| formula | space group | case | theory | remark | result | measured |
|---|---|---|---|---|---|---|
| FeB2 | Pnma | +2% biaxial strain in the (010) plane | GGA-PBEsol | - | lowest zone-centre optic mode frequency (negative when imaginary) 245.6 1/cm | - |
| delta-TiN | - | - | DFT-LDA | - | lattice parameter a 4.176 angstrom; mass per unit volume 5.641 g/cm^3; mean nearest-neighbor separation 2.088 angstrom; shortest Ti nearest-neighbour distance 2.088 angstrom; d_max from Ti to its first coordination shell 2.088 angstrom | a = 4.242 Å (rock-salt, relaxed), density = 5.43 g/cm³ (face-centred cubic) |
| L10 FePd | P4/mmm | at 5 GPa | r²SCAN | - | atomic volume 13.4 Å³ per atom | - |
| Fe | I4/mmm | -0.5% biaxial strain in the (001) plane | MEAM (force field) | - | E_strained − E_unstrained 1.135 meV atom⁻¹; mean in-plane stress (negative in compression) -2.821 GPa | - |
| Na3SbS4 | P-421c | at 3 GPa | DFT-LDA | - | atomic volume 19.6 Å³ per atom | - |
| Pt2Se3Te | P-3m1 | - | r²SCAN | - | DOS near EF (about ±0.4 eV) 0.275 states/eV per atom | - |
| W2TiRuO8 | P2/m | +3% biaxial strain in the (001) plane, other dimensions held | GGA-PBE | - | theoretical bandgap 0.00 eV | - |
| ZrTi4V2N7 | R3m | -1% biaxial strain in the (0001) plane | GGA-PBE | - | lattice parameter a 2.983 angstrom; lattice constant c 52.10 angstrom; mass per unit volume 5.986 g/cm^3; mean nearest-neighbor separation 2.104 angstrom; shortest Ti nearest-neighbour distance 2.097 angstrom; d_max from Ti to its first coordination shell 2.130 angstrom | - |
| SiGe | Cm | - | GGA-PBEsol | - | closest interatomic contact involving silicon 2.352 angstrom | - |
| Pb2TiSnO6 | Fm-3m | - | GGA-PBE | - | compression modulus 159 GPa | - |
| VHfZrNbO8 | I-4 | - | DFT-LDA | - | net magnetic moment μ 0.17 μB per atom | - |
| IrCo2Ni | P3m1 | - | LAK | - | DOS near EF (about ±0.2 eV) 0.769 states/eV per atom; spin polarization near EF -62.00 %; largest local spin magnetic moment μ_spin 2.079 Bohr magnetons | - |
| Sr2NiIn4Ga6 | I4/mmm | - | GGA-PBE | - | net magnetic moment μ 0.00 μB per atom | - |
| BaPbTi2O6 | P4/mmm | - | GGA-PBEsol | doubtful | lowest zone-centre optic mode frequency (negative when imaginary) -147.3 1/cm | - |
| InGaAl6N8 | Pm | - | DFT-LDA | doubtful: it includes the strain energy of another functional's geometry | E_f -1.42 eV atom⁻¹ | - |
| Zr2Si | I4/mcm | +4.5% biaxial strain in the (001) plane | revPBE | - | DOS near EF (about ±0.2 eV) 0.454 states/eV per atom | - |
| Zr2TiSiO8 | I-4m2 | - | GGA-PBEsol | - | theoretical bandgap 3.49 eV | - |
| MnP-type FeP | Pnma | - | PET-OMat-S (machine-learned potential) | - | atomic volume 11.3 Å³ per atom | volume = 11.80 Å³/atom (diffraction) |
| Mo6InS8 | R-3 | -1.5% biaxial strain in the (0001) plane | GGA-PBEsol | - | atomic volume 17.7 Å³ per atom | - |
| Hf3TiO8 | C222 | +1% biaxial strain in the (001) plane | GGA-PBE | - | theoretical bandgap 3.01 eV | - |
| CdBeSeTe | P3m1 | - | GGA-PBEsol | - | E_f -0.32 eV atom⁻¹ | - |
| Al2NP | P3m1 | - | MACE-MPA-0 (machine-learned potential) | without LO-TO splitting | highest-frequency Γ mode without LO–TO splitting 642 1/cm | - |
| K3ZnCl5 | I4/mcm | - | GGA-PBEsol | - | electron effective mass m* 0.44 m₀ | - |
| PbFe2SnO6 | P4/mmm | - | PET-OMat-S (machine-learned potential) | - | compression modulus 141 GPa | - |